At the DFT-PBEsol level, orthorhombic Hf2TiO6 [Immm] shows a lowest zone-centre optic mode frequency (negative when imaginary) of -191.2 cm^-1.
According to DFT-r2SCAN, LuNi2Si2 [I4/mmm] has a lowest zone-centre optic mode frequency (negative when imaginary) of 135.3 cm^-1.
At the MACE-MPA-0 (machine-learned potential) level, rhombohedral Hg2SbCl [R3m] shows a lowest zone-centre optic mode frequency (negative when imaginary) of -36.02 cm^-1.
According to DFT-PBEsol, NiAs-type titanium arsenide (+1.6% biaxial strain in the (0001) plane) has a lowest zone-centre optic mode frequency (negative when imaginary) of 188.9 cm^-1.
According to DFT-PBEsol, InAlN2 [P3m1] (-2% biaxial strain in the (11-20) plane) has a lowest zone-centre optic mode frequency (negative when imaginary) of 138.7 cm^-1.
According to GFN1-xTB (tight binding), zinc-blende GaP [F-43m] (+4.5% shear strain between [110] and [001]) has a lowest zone-centre optic mode frequency (negative when imaginary) of 287.4 cm^-1.
According to rev-vdW-DF2, rock salt barium selenide [Fm-3m] (+1.6% biaxial strain in the (001) plane) has a lowest zone-centre optic mode frequency (negative when imaginary) of 95.22 cm^-1.
At the PBE+D4 level, trigonal In2AlN2As [P3m1] shows a lowest zone-centre optic mode frequency (negative when imaginary) of 27.04 cm^-1.
At the DFT-PBEsol level, rhombohedral ScTlSe2 [R-3m] (-3.6% uniaxial strain along [0001], other dimensions held) shows a lowest zone-centre optic mode frequency (negative when imaginary) of 58.52 cm^-1.
Experimentally, GeO2 (P3121) has a refractive index of 1.735 (quartz) and a size of the birefringence of 0.04 (hexagonal). Experimentally, GeO2 (P42/mnm) has an electronic permittivity of 4.4 (along c). According to DFT-PBEsol, alpha-quartz germanium dioxide has a lowest zone-centre optic mode frequency (negative when imaginary) of 118.1 cm^-1, a mean electronic dielectric constant ε∞ of 3.176, a static refractive index n(0) averaged over directions of 1.782 and a double refraction (ne − no) of 0.031.
At the SevenNet-0 (machine-learned potential) level, Nb4Cr4CN3 [Amm2] shows a lowest zone-centre optic mode frequency (negative when imaginary) of 88.44 cm^-1.
According to DFT-r2SCAN, Na2CoGaO4 [C2/m] (+2.4% uniaxial strain along [010]) has a lowest zone-centre optic mode frequency (negative when imaginary) of 181.3 cm^-1.
According to DFT (LDA), tetragonal YInN2 [P4/mmm] has a lowest zone-centre optic mode frequency (negative when imaginary) of 116.9 cm^-1.
According to DFT (LDA), tetragonal Ti2SiO2 [I-4m2] has a lowest zone-centre optic mode frequency (negative when imaginary) of -76.36 cm^-1.
At the DFT-PBEsol level, trigonal InAl2Sb3 [P3m1] (at 4.5 GPa) shows a lowest zone-centre optic mode frequency (negative when imaginary) of 25.63 cm^-1.
At the DFT-PBEsol level, hexagonal vanadium diboride shows a lowest zone-centre optic mode frequency (negative when imaginary) of 487.4 cm^-1.